Computed values

| Crystal | Space group | System | Functional | Remark | Result | experiment |
|---|---|---|---|---|---|---|
| PrLuSe3 | Cmcm | r2SCAN+rVV10 optimized structure | G₀W₀@PBE | 4f levels left out | calculated minimum vertical gap between the valence and conduction bands 1.79 eV | - |
| CuBS2 | I-42d | - | GW (G₀W₀@r²SCAN) | - | calculated minimum vertical gap between the valence and conduction bands 2.88 eV; calculated band gap with SOC 2.87 eV; calculated SOC-corrected minimum direct gap 2.87 eV | optical gap 3.61 eV (at an unstated temperature, by diffuse reflectance, on a powder), band gap 3.61 eV (powder, UV-Vis diffuse reflectance) |
| Ruddlesden–Popper Sr3Ti2O7 | I4/mmm | on the r2SCAN structure | G₀W₀@r²SCAN | - | calculated minimum vertical gap between the valence and conduction bands 3.98 eV | - |
| Na2Ti3O7 | P21/m | on the r2SCAN structure | G₀W₀@PBE | - | calculated minimum vertical gap between the valence and conduction bands 5.10 eV | optical gap 3.7 eV (pristine, undoped, UV-vis diffuse reflectance) |
| BaV2O6·H2O | P212121 | on the r2SCAN structure | G₀W₀@PBE | - | calculated minimum vertical gap between the valence and conduction bands 5.41 eV | - |
| Cu2HgGeTeS3 | Cm | - | GW (G₀W₀@HSE06) | - | calculated minimum vertical gap between the valence and conduction bands 1.05 eV; calculated band gap with SOC 1.03 eV; calculated SOC-corrected minimum direct gap 1.03 eV | - |
| BaAg2SnS4 | I222 | based on the r2SCAN crystal structure | G₀W₀@PBE | - | calculated minimum vertical gap between the valence and conduction bands 2.27 eV | - |
| IrMoSe4 | P1 | - | DFT-HSE06 | - | calculated minimum vertical gap between the valence and conduction bands 1.35 eV; calculated band gap with SOC 1.16 eV; calculated SOC-corrected minimum direct gap 1.22 eV | - |
| BiP4O12 | C2/c | - | DFT-HSE06 | - | calculated minimum vertical gap between the valence and conduction bands 0.81 eV | - |
| FrPoF6 | R-3m | - | DFT-r2SCAN | - | calculated minimum vertical gap between the valence and conduction bands 0.77 eV; calculated band gap with SOC 0.64 eV | - |
| CuAlGeSe4 | I-4 | - | GW (G₀W₀@r²SCAN) | - | calculated minimum vertical gap between the valence and conduction bands 2.18 eV; calculated band gap with SOC 2.06 eV; calculated SOC-corrected minimum direct gap 2.11 eV | CuAlGeSe4 (tetragonal): band gap 2.25 eV |
| β-Ag8SnSe6 | - | based on the r2SCAN crystal structure | G₀W₀@r²SCAN, plus r²SCAN's shift by spin-orbit coupling | it relaxed far from the starting structure | calculated minimum vertical gap between the valence and conduction bands 0.88 eV | band gap 0.82 eV |
| AgCd2InS4 | Cm | - | GW (G₀W₀@r²SCAN) | - | calculated minimum vertical gap between the valence and conduction bands 1.52 eV; calculated band gap with SOC 1.51 eV; calculated SOC-corrected minimum direct gap 1.51 eV | - |
| RbY6C2Br12 | P-1 | - | DFT-HSE06 | - | calculated minimum vertical gap between the valence and conduction bands 1.03 eV | - |
| tetragonal LaOCl | P4/nmm | on the r2SCAN structure | G₀W₀@PBE | - | calculated minimum vertical gap between the valence and conduction bands 6.33 eV | - |
| copper aluminum ditelluride (CuAlTe2) | I-42d | r2SCAN+rVV10 optimized structure | G₀W₀@PBE | - | calculated minimum vertical gap between the valence and conduction bands 2.26 eV | band gap 2.06 eV |